Computed values

When LiBF₄ (space group Cc) is calculated with r2SCAN+rVV10, the formation energy per atom is -3.17 eV/atom. Measurements on LiBF4 (P3121) find a formation enthalpy of -1843 kJ/mol, or -3.184 eV/atom (298.15 K, National Bureau of Standards critical evaluation of thermochemical measurements). We ran r2SCAN meta-GGA on WTeSe (space group Pnma) (remark: without LO-TO splitting) and found that its ω_max(Γ) is 282 cm⁻¹. We ran r2SCAN meta-GGA on LaCd₂SbO₆ (space group P2₁) and found that its theoretical density is 7.21 g cm⁻³, its energy relative to the most stable decomposition products is 18 meV per atom and its atomization energy per atom is 4.64 eV/atom. We ran r2SCAN+rVV10 on Mg₂InAlTe₄ (space group I-42m) and found that its formation energy per atom is -0.64 eV/atom. When In₅Sn₃Ta₄S₈ (space group P3m1) is calculated with r2SCAN+rVV10, the theoretical density is 7.31 g cm⁻³, the energy relative to the most stable decomposition products is 43 meV per atom, the atomization energy per atom is 4.86 eV/atom and the density of states at the Fermi level is 0.27 per eV per atom. When ScVC₂ (space group P-6m2) is calculated with DFT-LDA, the formation energy per atom is -0.64 eV/atom. We ran r2SCAN+rVV10, from the optical spectrum on CaC₂ (space group Immm) and found that its Drude plasma frequency is 3.88 eV. We ran r2SCAN+rVV10, from the Fermi surface on BaPt₂Bi₂ (space group P4/nmm) and found that its average plasma frequency ωp is 3.95 eV. We ran HSE06 hybrid DFT on Tl₂HgS₂ (space group C2/m) and found that its computed energy gap is 1.41 eV. When Zr₂CCl₂ (space group P-3m1) is calculated with r2SCAN+rVV10, for the best-conducting or the mean polarisation, the lowest plasmon energy for the electric field along the most conductive direction or averaged over directions is 9.99 eV. We ran r2SCAN, of the electrons alone on Pb₂Ru(CN)₆ (space group P-3) and found that its refractive index anisotropy (Δn) is 0.088 and its index of refraction (n) is 1.987. We ran PBE0 on Cs2ZrSeCl4 (space group P4mm) and found that its computed energy gap is 4.02 eV. We ran HSE06 hybrid DFT on LaCuSe2 (space group P21/c) and found that its computed smallest valence-to-conduction band separation at the same k-point is 1.72 eV. We ran r2SCAN+rVV10 on CsBr₃ (space group Pnma) (spin-unpolarized) and found that its cell volume per atom is 37.9 Å³/atom. When Ba₃GeSeS₄ (space group R3m) is calculated with rev-vdW-DF2, the cell volume per atom is 29.6 Å³/atom. When MgZnGa4N4 (space group P-3m1) is calculated with HSE06 hybrid DFT, the formation energy per atom is -0.33 eV/atom.